Formula	Symmetry	System	Theory	Atomic volume [Å³ per atom]	experiment
Cu	Fm-3m	-	rVV10	12	volume = 11.50 Å³/atom (diffraction)
TiAlCN	P4/mmm	-	DFT (LDA)	9	-
Sn2CdO3	C2/m	-	DFT-PBE	19	-
HfSnGe2	P-4m2	-	PET-OMat-S (machine-learned potential)	30	-
Ni3ISn2N	R3m	-1% [1-100] uniaxial strain	DFT-PBEsol	17	-
Sn3SiGe2	Imm2	(001) plane strained biaxially by +2%	DFT (LDA)	27	-
AlIn3Sc2N6	Amm2	+3% [010] uniaxial strain	DFT-PBEsol	12	-
Ni9PtRu2	P4/mmm	-	DFT-PBE	12	-
Hf4SiN3	P63/mmc	-	PET-OMat-S (machine-learned potential)	13	-
α-MnTe	P63/mmc	opposite spins on successive (0001) layers	DFT-PBEsol	23	MnTe (P63/mmc): volume = 24.89 Å³/atom (diffraction)
TiTaC2	P4/mmm	-	PET-OMat-S (machine-learned potential)	11	-
AgAsSe2	R-3m	-	PBEsol+D3(BJ)	20	volume = 22.54 Å³/atom (diffraction)